1. B2 ScAg in Pm-3m: PBE+SOC density of states N(E) averaged over approximately EF ± 0.2 eV 0.838 states/eV per atom, average Fermi velocity 4.377 10⁵ m/s
2. hexagonal GaTe in P63/mmc: PBE+D3(BJ) bulk modulus K 27 GPa [experiment: GaTe (C2/m): bulk modulus = 36.1 GPa (high-pressure diffraction)]
3. ZrV₂N₃ in I4/mmm: MACE-MPA-0 (machine-learned potential) (remark: doubtful: the cell is unstable against strain in DFT) Hill-averaged shear modulus GH 55.45 GPa, Hill Young's modulus EH 153.0 GPa, C11 389.5 GPa, C12 203.6 GPa, C13 117.3 GPa, C33 298.9 GPa
4. Y₂PCl₃ in P4/mmm, -4.5% equibiaxial strain in (100): DFT-LDA density of states N(E) averaged over approximately EF ± 0.2 eV 0.223 states/eV per atom
5. ordered Ta₀.₅Nb₀.₅N in C2, under uniaxial strain of -1.2% in the [100] direction: revTPSS strain energy 3.233 meV per atom, tension-positive uniaxial stress -7.784 GPa
6. ordered Ta₀.₅Nb₀.₅W in P2/m: DFT (PBEsol) unit cell dimension a 2.779 angstrom, cell parameter along the b axis 4.530 angstrom, c 5.307 angstrom, ρ 16.19 g cm⁻³, average distance from each atom to its closest neighbor 2.771 angstrom, cell angle beta (conventional cell) 99.93 degrees
7. Li2NbSbSe6 in R-3: PET-OMAD-S (machine-learned potential) Hill-averaged shear modulus GH 18.08 GPa, Hill Young's modulus EH 47.22 GPa, C11 59.12 GPa, C12 18.71 GPa, C13 37.24 GPa, C33 76.62 GPa
8. ordered Ge₀.₅Si₀.₅O₂ in P321, -2.4% equibiaxial strain in (0001): HSE06@PBE calculated minimum direct band gap 6.030 eV